compound  space group  system  method  remark  result  measured
tetragonal Ag2 Cu1 Pt1  No. 99  -  DFT-PBEsol  -  ΘD (elastic) 264.2 K  -
cubic Ga1 O6 Ru1 Sr2  No. 225  -  DFT (r2SCAN)  not the ground state  magnetic moment 0.3 μB/atom  -
TaRh  P4/mmm  on the lattice of VRh  HSE12  -  theoretical energy band gap 0.0 eV  unstrained TaRh (phase not stated): band gap = 0 eV (a metal, no gap)
rhombohedral Ga1 Ir3 Y2  No. 166  -  optB88-vdW  -  near-Fermi-level density of states (DOS, window half-width ≈ 0.2 eV) 0.548 states/eV per atom  -
In6NP2As3  P3m1  -  PET-OMAD-S (machine-learned potential)  -  heat of formation -0.1 eV per atom  -
orthorhombic Pt2 Ta1  No. 63  -  DFT (r2SCAN)  -  a 8.435 Å; lattice parameter b 4.808 Å; lattice parameter c 4.767 Å; density 19.62 g/cm^3; average nearest-neighbor distance 2.716 Å  a = 8.403, b = 4.785, c = 4.744 Å (diffraction, on the paper's own axes)
tetragonal Al1 Au5  No. 123  -  hybrid DFT (HSE06)  doubtful: it relaxed to a cell whose proportions differ from the given one's by over 8%  theoretical energy band gap 0.0 eV  -
monoclinic Cd1 Pb2 S6 Sn3  No. 12  -  MS0  -  average volume per atom 25 Å³ per atom  -